Simulation summary

crystal; space group; system; method; remark; highest-frequency Γ mode without LO–TO splitting [1/cm]; observed
Cu2Ga2SeTe3; C2; -3.6% biaxial strain in the (001) plane; PET-OMat-S (machine-learned potential); without LO-TO splitting; 225; -
LiLu2RuO6; #14; -; PET-OMat-S (machine-learned potential); without LO-TO splitting; 660; -
KSbTe2; R-3m; -; PET-OMat-S (machine-learned potential); without LO-TO splitting; 148; -
Al7PAs6; #160; -; GGA-PBEsol; without LO-TO splitting; 437; -
Cr2Zn; #139; -; PET-OMat-S (machine-learned potential); "not the ground state; without LO-TO splitting"; 248; -
Hg2Zn3Se4Te; #160; -1% equibiaxial strain in (0001); SevenNet-l3i5+D3(BJ) (machine-learned potential); without LO-TO splitting; 220; -
insoluble anhydrite (CaSO4); -; -; GGA-PBEsol; without LO-TO splitting; 1126; highest zone-centre phonon 1160 cm⁻¹ (Raman)
Ga2Al3P2Sb3; #160; pressure: 1.5 GPa; HSE12s; without LO-TO splitting; 402; -
PtCl3I; #12; +1.2% equibiaxial strain in (001); PET-MAD-S 1.6+D3(BJ) (machine-learned potential); without LO-TO splitting; 329; -
NbPt2; #227; -; GGA-PBEsol; without LO-TO splitting; 307; -
Cd6SeS3Te2; #5; +2.4% shear, axes [100] and [010]; GGA-PBEsol; without LO-TO splitting; 266; -
MgHg4S4Se; R3m; -; GGA-PBEsol; without LO-TO splitting; 348; -